{"formula": "tetragonal Pt5InSi", "sg": "P4/mmm", "xc": "HSE", "calculated E_gap [eV]": 0.00}
{"formula": "tetragonal ZrTaSi", "sg": "P4/nmm", "xc": "HISS", "calculated E_gap [eV]": 0.00}
{"formula": "tetragonal AuCd2InS4", "sg": "I-42m", "xc": "mTASK", "calculated E_gap [eV]": 1.44}
{"formula": "orthorhombic ZrSnO4", "sg": "Cmmm", "xc": "HISS", "calculated E_gap [eV]": 5.04}
{"formula": "B5N2P2As", "sg": "Imm2", "xc": "HISS", "calculated E_gap [eV]": 2.12}
{"formula": "monoclinic Ti2TaMoNb2C6", "sg": "C2", "case": "-0.5% (001) biaxial strain", "xc": "HSE", "calculated E_gap [eV]": 0.00}
{"formula": "trigonal Mg2H2O3", "sg": "P-3m1", "case": "-2% strain applied along the [11-20] axis", "xc": "rVV10", "calculated E_gap [eV]": 3.67}
{"formula": "orthorhombic TiNb2MoN4", "sg": "Pmm2", "xc": "rev-vdW-DF2", "calculated E_gap [eV]": 0.00}
{"formula": "rhombohedral ZnGePAs", "sg": "R3m", "case": "at 4 GPa", "xc": "GGA-PBEsol", "calculated E_gap [eV]": 0.00}
{"formula": "orthorhombic InAl2B2N5", "sg": "Imm2", "case": "+3% strain applied along the [001] axis", "xc": "r²SCAN", "calculated E_gap [eV]": 2.42}
{"formula": "monoclinic PtNbSe4", "sg": "P2/m", "case": "keeping the ZrNbSe4 lattice", "xc": "rVV10", "calculated E_gap [eV]": 0.00}
{"formula": "Cs2Rb2OIBr", "sg": "I4mm", "xc": "mBEEF", "calculated E_gap [eV]": 1.49}
{"formula": "rhombohedral Y6WO12", "sg": "R-3", "xc": "HISS+SOC", "calculated E_gap [eV]": 5.15}
{"formula": "ZrSn2S5Se", "sg": "P3m1", "xc": "HSE06+D3(BJ)", "calculated E_gap [eV]": 1.29}
{"formula": "orthorhombic Cd2ZnSe3", "sg": "Imm2", "expt.": "Cd2ZnSe3 (alloy, P63mc): band gap = 1.99 eV (295 K, photoluminescence)", "xc": "HSE", "calculated E_gap [eV]": 1.70}
{"formula": "tetragonal ordered ZnS0.75Se0.25", "sg": "I4/mmm", "xc": "HSE", "remark": "doubtful", "calculated E_gap [eV]": 0.36}
{"formula": "tetragonal Ga2PN", "sg": "P4/mmm", "xc": "HSE", "calculated E_gap [eV]": 0.00}
{"formula": "hexagonal Ni6GeSi2", "sg": "P-6", "case": "keeping the Pd6GeSi2 lattice", "xc": "HISS+SOC", "calculated E_gap [eV]": 0.00}
{"formula": "monoclinic LaCuSnS3", "sg": "P2_1/m", "case": "+2% (001) biaxial strain", "xc": "r²SCANh", "calculated E_gap [eV]": 2.02}
{"formula": "tetragonal Ba2V2Se2OF2", "sg": "I4/mmm", "case": "+1.5% strain applied along the [100] axis", "xc": "BEEF-vdW", "remark": "not the ground state", "calculated E_gap [eV]": 0.00}
{"formula": "monoclinic YLu2F3Br6", "sg": "C2/m", "case": "+1% [001] uniaxial strain, lateral dimensions fixed", "xc": "CAM-B3LYP+SOC", "calculated E_gap [eV]": 7.73}
{"formula": "Mo6B3C", "sg": "Amm2", "case": "-1.5% biaxial strain in the (001) plane", "xc": "DFT-LDA", "calculated E_gap [eV]": 0.00}
{"formula": "Sr5Te3SSe", "sg": "Cm", "xc": "HSE", "calculated E_gap [eV]": 2.38}
{"formula": "monoclinic Ti2V2CN3", "sg": "Pm", "xc": "HSE", "calculated E_gap [eV]": 0.00}
{"formula": "cubic Zn2Sc6O", "sg": "Fm-3m", "xc": "HSE", "calculated E_gap [eV]": 0.00}
{"formula": "ZnAl2SnN4", "sg": "I-4", "case": "on the lattice of ZnGa2SnN4", "xc": "HISS", "calculated E_gap [eV]": 3.58}
{"formula": "AlB2P3", "sg": "P3m1", "case": "-0.75% uniaxial strain along [0001]", "xc": "PBEsol+D3(BJ)", "calculated E_gap [eV]": 0.00}
{"formula": "trigonal SrMn2Sb2", "sg": "P-3m1", "case": "under biaxial strain of +2% in the (0001) plane, other dimensions fixed", "xc": "HSE", "remark": "not the ground state; doubtful: it relaxed to a cell whose proportions differ from the given one's by over 8%", "calculated E_gap [eV]": 0.24}
{"formula": "cubic Sr2TiPbO6", "sg": "Fm-3m", "case": "keeping the Ba2TiPbO6 lattice", "xc": "HISS", "calculated E_gap [eV]": 3.64}
{"formula": "rock-salt ZrN", "case": "-0.8% (110) biaxial strain", "expt.": "unstrained ZrN (Fm-3m): band gap = 0 eV (a metal, no gap)", "xc": "HSE", "calculated E_gap [eV]": 0.00}
{"formula": "trigonal In2ZrF6", "sg": "P-3m1", "case": "-1.2% (0001) biaxial strain", "xc": "DFT-LDA", "calculated E_gap [eV]": 3.01}
{"formula": "tetragonal FrNa2AsS4", "sg": "I-42m", "xc": "HSE", "calculated E_gap [eV]": 3.26}